Calculated properties

Task: estimate the PBEsol result for KAsS2 [P-3m1].
Answer: theoretical E_g 0.8 eV

Q: What does GW (G0W0 from r2SCAN) give for cubic Rb2LiSbCl6 [Fm-3m, No. 225]?
A: The theoretical E_g is 4.9 eV.

Q: What does HISS give for rhombohedral Gd3Sc3TeO12 [R3, No. 146]?
A: The theoretical E_g is 6.2 eV.

Q: What does r2SCAN give for tetragonal La4Al2O [I4/mmm, No. 139] (lattice fixed to that of La4Ga2O)?
A: The theoretical E_g is 0.0 eV.

Q: What does GAM give for monoclinic Ga4PNAs2 [Pm, No. 6]?
A: The theoretical E_g is 0.0 eV.

Q: What does B1WC give for AgC2N3 [Pnma] (+1% biaxial strain in the (001) plane)?
A: The theoretical E_g is 4.9 eV.

Task: estimate the WC result for trigonal Cs2La2SSe3 [P3m1, No. 156].
Answer: theoretical E_g 2.1 eV

Q: What does LDA give for tetragonal TlInSeCl6 [I-4, No. 82] (-2.4% [001] uniaxial strain, lateral dimensions fixed)?
A: The theoretical E_g is 1.5 eV.

Q: What does HSE06 give for monoclinic Ac4N2TeSeI2 [Cm, No. 8]?
A: The theoretical E_g is 1.8 eV.

When unstrained GeO2 (rutile, P42/mnm) is measured, the band gap is 4.68 eV (10 K, optical absorption).
Q: What does HSE06 give for rutile GeO2 [P42/mnm] (+1.6% uniaxial strain along [001])?
A: The theoretical E_g is 3.5 eV.

Task: estimate the rVV10 result for monoclinic SnGeSeTe [P21/m, No. 11] (uniaxial [010] strain of +1%).
Answer: theoretical E_g 0.5 eV

Task: estimate the HISS+SOC result for monoclinic SrSF6 [C2, No. 5] (lattice fixed to that of BaSF6).
Answer: theoretical E_g 7.2 eV

Q: What does PBEsol+DMFT give for Sn2TiS3Se3 [P3m1] (at 2 GPa)?
A: The theoretical E_g is 0.3 eV.

Q: What does evGW0@r2SCAN give for tetragonal ordered PbS0.4Se0.6 [I4/mmm, No. 139] (+1.5% isotropic strain within the (001) plane)?
A: The theoretical E_g is 0.8 eV.

Task: estimate the HSE06 result for hexagonal NaBC [P63/mmc, No. 194].
Answer: theoretical E_g 1.8 eV

Q: What does rev-vdW-DF2 give for monoclinic Zn3PdAg [C2/c, No. 15] (under 7.5 GPa pressure)?
A: The theoretical E_g is 0.0 eV.

Task: estimate the PBEsol result for hexagonal Hf2N2Se [P63/mmc, No. 194].
Answer: theoretical E_g 0.5 eV

Task: estimate the HISS+SOC result for monoclinic Mg2ScPd2 [C2/m, No. 12] (uniaxial [001] strain of +1.6%) (remark: doubtful: it relaxed to a cell whose proportions differ from the given one's by over 8%).
Answer: theoretical E_g 0.0 eV

Q: What does PBEsol give for orthorhombic ordered Sn0.2Ge0.8 [Imma, No. 74] ((100) biaxial strain, ε_∥ = +2.4%, ε_⊥ = 0)?
A: The theoretical E_g is 0.0 eV.

As measured, In0.5Ga0.5P (alloy, F-43m) at ambient pressure has a band gap of 1.9 eV (298 K, direct, random alloy (disordered Ga/In)).
Task: estimate the HSE06@PBE result for trigonal ordered In0.5Ga0.5P [P3m1, No. 156] (under 1 GPa pressure).
Answer: theoretical E_g 1.5 eV

In the lab, ZrAl3 (tetragonal, I4/mmm) at ambient pressure shows a band gap of 0 eV (a metal, no gap).
Q: What does GW (G0W0 from PBEsol) give for ZrAl3 [Pm-3m] (at 12 GPa)?
A: The theoretical E_g is 0.0 eV.

Q: What does r2SCAN give for IrPtSi [F-43m]?
A: The theoretical E_g is 0.0 eV.

Q: What does r2SCAN give for tetragonal Sr2LaNbO6 [I4/m, No. 87]?
A: The theoretical E_g is 3.6 eV.

Task: estimate the HSE06 result for tetragonal LiRb2TeF [P4/mmm, No. 123].
Answer: theoretical E_g 1.7 eV